| formula | symmetry | observed | functional | remark | result |
|---|---|---|---|---|---|
| Pb4Te2SSe | Pmmm | - | r2SCAN | - | calculated density 7.821 g cm⁻³; mean NN distance 3.145 angstrom; lattice constant a 4.474 angstrom; unit cell dimension b 6.332 angstrom; cell parameter along the c axis 8.956 angstrom; average bond length from S to its 6 closest atoms 3.130 angstrom |
| Zr₆FeTeS | P6̄ | - | r2SCAN | - | calculated density 7.137 g cm⁻³; mean NN distance 2.699 angstrom; lattice constant a 7.623 angstrom; cell parameter along the c axis 3.527 angstrom; average bond length from Te to its 9 closest atoms 3.013 angstrom; average bond length from S to its 9 closest atoms 2.812 angstrom |
| Hf₄ZrNbC₂N₄ | Amm2 | - | PBEsol | - | calculated density 11.72 g cm⁻³; mean NN distance 2.241 angstrom; lattice constant a 4.515 angstrom; unit cell dimension b 4.513 angstrom; cell parameter along the c axis 13.61 angstrom; average bond length from Zr to its 6 closest atoms 2.265 angstrom |
| HfTiZr2O8 | C222 | - | PBE | - | calculated density 5.402 g cm⁻³; mean NN distance 2.024 angstrom; lattice constant a 5.601 angstrom; unit cell dimension b 10.51 angstrom; cell parameter along the c axis 5.607 angstrom; average bond length from Hf to its 6 closest atoms 2.087 angstrom |
| LiSbSe₂ | P2₁/m | - | PBE | - | calculated density 4.802 g cm⁻³; mean NN distance 2.659 angstrom; lattice constant a 5.810 angstrom; unit cell dimension b 5.748 angstrom; cell parameter along the c axis 5.941 angstrom; interaxial angle β in the conventional cell 92.30 degrees |
| BaBiO2Cl | Cmcm | a = 5.88, b = 12.945, c = 5.677 Å (single crystal, single-crystal X-ray diffraction, on the paper's own axes) | PBEsol | - | calculated density 6.438 g cm⁻³; mean NN distance 2.497 angstrom; lattice constant a 5.854 angstrom; unit cell dimension b 12.82 angstrom; cell parameter along the c axis 5.688 angstrom; average bond length from Bi to its 4 closest atoms 2.196 angstrom |
| Hf2TaNbB8 | Pmmm | - | PBEsol | - | calculated density 10.58 g cm⁻³; mean NN distance 2.015 angstrom; lattice constant a 3.106 angstrom; unit cell dimension b 5.387 angstrom; cell parameter along the c axis 6.729 angstrom; average bond length from Hf to its 12 closest atoms 2.483 angstrom |
| Si6Sn3GeC2 | P3 | - | PBEsol | - | calculated density 4.493 g cm⁻³; mean NN distance 2.054 angstrom; lattice constant a 6.516 angstrom; cell parameter along the c axis 6.244 angstrom; average bond length from Ge to its 4 closest atoms 2.482 angstrom; average bond length from C to its 4 closest atoms 1.982 angstrom |
| Na₄Br₃Cl | Pm3̄m | - | PBEsol | - | calculated density 3.054 g cm⁻³; mean NN distance 2.922 angstrom; lattice constant a 5.844 angstrom; average bond length from Cl to its 6 closest atoms 2.922 angstrom; average bond length from Br to its 6 closest atoms 2.922 angstrom |
| Sn₃Si₅ | P4̄3m | - | PBE | - | calculated density 3.992 g cm⁻³; mean NN distance 2.492 angstrom; lattice constant a 5.911 angstrom; average bond length from Si to its 4 closest atoms 2.534 angstrom; average bond length from Sn to its 4 closest atoms 2.609 angstrom |
| Mo₃WO₈ | P6̄m2 | - | PBE+D3(BJ) | - | calculated density 7.247 g cm⁻³; mean NN distance 2.039 angstrom; lattice constant a 2.819 angstrom; cell parameter along the c axis 19.97 angstrom; average bond length from W to its 6 closest atoms 2.048 angstrom; average bond length from Mo to its 6 closest atoms 2.037 angstrom |
| W₄TaMo₃ | Pm | - | r2SCAN | - | calculated density 15.30 g cm⁻³; mean NN distance 2.607 angstrom; lattice constant a 5.056 angstrom; unit cell dimension b 5.080 angstrom; cell parameter along the c axis 5.089 angstrom; interaxial angle β in the conventional cell 90.01 degrees |
| BaSr₃ | Fm3̄m | - | PBE | - | calculated density 2.952 g cm⁻³; mean NN distance 4.181 angstrom; lattice constant a 9.656 angstrom; average bond length from Sr to its 8 closest atoms 4.181 angstrom; average bond length from Ba to its 8 closest atoms 4.181 angstrom |
| C₅Si₃ | P3m1 | - | PBE | - | calculated density 3.164 g cm⁻³; mean NN distance 1.773 angstrom; lattice constant a 2.985 angstrom; cell parameter along the c axis 9.817 angstrom; average bond length from C to its 4 closest atoms 1.816 angstrom |
| Pd₁₂In₃Pb | Im3̄m | - | LDA | - | calculated density 12.27 g cm⁻³; mean NN distance 2.780 angstrom; lattice constant a 7.910 angstrom; average bond length from In to its 12 closest atoms 2.790 angstrom; average bond length from Pb to its 12 closest atoms 2.816 angstrom |
| BaGaSn₄ | P3m1 | - | r2SCAN | - | calculated density 6.494 g cm⁻³; mean NN distance 3.069 angstrom; lattice constant a 5.263 angstrom; cell parameter along the c axis 7.269 angstrom; average bond length from Sn to its 4 closest atoms 3.088 angstrom; average bond length from Ga to its 4 closest atoms 2.984 angstrom |
| ZnCd₂Mn₃Te₆ | P312 | - | PBE | not the ground state | calculated density 6.473 g cm⁻³; mean NN distance 2.926 angstrom; lattice constant a 7.288 angstrom; cell parameter along the c axis 6.808 angstrom; average bond length from Cd to its 6 closest atoms 3.004 angstrom; average bond length from Zn to its 6 closest atoms 3.023 angstrom |
| GeO₂ (germania) | P6₃/mmc | GeO2 (amorphous): density = 3.64 g/cm³ | PBEsol | - | calculated density 2.779 g cm⁻³ |
| Zn₄Sn₂SiGeN₈ | P1 | - | r2SCAN | - | calculated density 6.099 g cm⁻³; mean NN distance 1.894 angstrom; lattice constant a 5.297 angstrom; unit cell dimension b 5.604 angstrom; cell parameter along the c axis 6.529 angstrom; average bond length from Ge to its 4 closest atoms 1.862 angstrom |
| CdHg₃Se₄ | P4̄3m | - | PBE | - | calculated density 6.991 g cm⁻³; mean NN distance 2.700 angstrom; lattice constant a 6.255 angstrom; average bond length from Hg to its 4 closest atoms 2.714 angstrom |
| YSc₂AlN₄ | I4̄m2 | - | LDA | - | calculated density 4.837 g cm⁻³; mean NN distance 2.160 angstrom; lattice constant a 4.510 angstrom; cell parameter along the c axis 8.840 angstrom; average bond length from Sc to its 6 closest atoms 2.245 angstrom; average bond length from Al to its 6 closest atoms 2.210 angstrom |
| ZrSn₂GeO₈ | I4̄ | - | PBE | - | calculated density 6.491 g cm⁻³; mean NN distance 1.949 angstrom; lattice constant a 5.033 angstrom; cell parameter along the c axis 10.69 angstrom; average bond length from Zr to its 4 closest atoms 2.089 angstrom; average bond length from Sn to its 4 closest atoms 2.113 angstrom |
| Al4In4Te2Se3S3 | P3m1 | - | PBE+D3(BJ) | - | calculated density 4.471 g cm⁻³; mean NN distance 2.558 angstrom; lattice constant a 3.888 angstrom; cell parameter along the c axis 32.78 angstrom; average bond length from In to its 4 closest atoms 2.636 angstrom; average bond length from Al to its 4 closest atoms 2.543 angstrom |
| SiGe3 | P3m1 | - | PBE | - | calculated density 4.447 g cm⁻³; mean NN distance 2.451 angstrom; lattice constant a 4.006 angstrom; cell parameter along the c axis 6.608 angstrom; average bond length from Si to its 4 closest atoms 2.446 angstrom; average bond length from Ge to its 4 closest atoms 2.467 angstrom |